LDA predicts that ordered In0.5Al0.5N [No. 160] has an E_form of -0.9 eV atom⁻¹. PBEsol predicts that thallium bromide (TlBr) [No. 221] (at the lattice parameters of TlCl) has an average distance from each atom to its closest neighbor of 3.262 angstrom and a ⟨d⟩ from the Br site to its 8 NNs of 3.262 angstrom. PET-OMat-S (machine-learned potential) predicts that the Cr-Ga-Pb compound Cr6GaPb [No. 200] has a softest optical mode frequency at q = 0 (negative if unstable) of 91.83 1/cm. GFN1-xTB (tight binding) predicts that ordered W0.5Mo0.5SSe [No. 6] (+3% (001) biaxial strain) (remark: doubtful: it relaxed to a cell whose proportions differ from the given one's by over 8%) has an E_strained − E_unstrained of 18.70 meV/atom and a direction-averaged in-plane stress σip (positive for tension) of 5.212 GPa. LDA gives 3R-tantalum disulfide [No. 160] (0.5 GPa) a volume of 18 A^3/atom. Experimentally, TaS2 (Fmm2) at ambient pressure has a volume of 35.06 Å³/atom (diffraction). PBEsol gives ordered Hf0.25Ti0.75O2 [No. 65] ((010) biaxial strain, ε∥ = +1.5%, ε⊥ = 0) a hole effective mass mh* harmonically averaged over directions of 2.498 m_e and a direction-averaged in-plane stress σip (positive for tension) of 8.989 GPa. PW91 gives MgCuAl4O8 [F-43m] (remark: doubtful) a DOS near EF (about ±0.4 eV) of 0.235 states/eV per atom and a spin polarization near EF of -77.70 %. PET-OMat-S (machine-learned potential) gives ordered Mg0.5Zn0.5SiN2 [No. 7] (+1.2% strain applied along the [010] axis) a volume of 11 A^3/atom. PBEsol predicts that a free-standing 2D crystal of GST124 (GeSb2Te4) (biaxial in-plane strain ε = +3%) (remark: doubtful) has a valence band maximum below the vacuum level of 5.3 eV. PBEsol gives ordered YGa0.5Al0.5As2 [No. 8] an electron effective mass of 0.09 m_e. PBEsol gives CrF3 [R-3c] (on the lattice of MoF3) an average distance from each atom to its closest neighbor of 1.949 angstrom and a ⟨d⟩ from the Cr site to its 6 NNs of 1.949 angstrom. PET-OMat-S (machine-learned potential) predicts that ordered PbS0.5Se0.5 [No. 166] (2 GPa) has a volume of 27 A^3/atom. r²SCAN predicts that the potassium niobium sulfide KNbS3 [No. 160] has an electron effective mass of 0.43 m_e. PBE predicts that ordered W0.5Mo0.5O3 [No. 123] (3 GPa) has a volume of 14 A^3/atom. GFN1-xTB (tight binding) gives willemite-II silicon nitride ((110) biaxial strain, ε∥ = -4.5%, ε⊥ = 0) an electron effective mass of 0.68 m_e. When Si3N4 (amorphous) is measured, the electron mass is 0.5 m_e (film, approximate value). PBEsol gives ZrVSiGe [Pmm2] (at 5 GPa) a volume of 15 A^3/atom.